C20H8Cl4N2 (P21/c): calculated and measured properties

Volume
- calculated, rVV10: 11.56 Å³/atom
- calculated, CHGNet 0.3.0+D3(BJ) (machine-learned potential): 11.52 Å³/atom
- calculated, r2SCAN+D3(BJ): 11.63 Å³/atom
- experiment: 11.88 Å³/atom (150 K, diffraction)